DFT results

CoSi2 (I4/mmm) / PET-OMat-S (machine-learned potential) / volume: 12.1 Å³ per atom [lab value: CoSi2 (Fm-3m): volume 12.87 Å³/atom (diffraction)]
RbLiTa2O6 (Pmm2) / PET-OMAD-S (machine-learned potential) / volume: 12.7 Å³ per atom
tetragonal BaSnO2S (P4/mmm) / CHGNet 0.3.0 (machine-learned potential) / volume: 18.6 Å³ per atom
tetragonal calcium zirconate (P4mm) / r²SCAN / volume: 14.2 Å³ per atom [lab value: CaZrO3 (Pm-3m): volume 12.99 Å³/atom (diffraction)]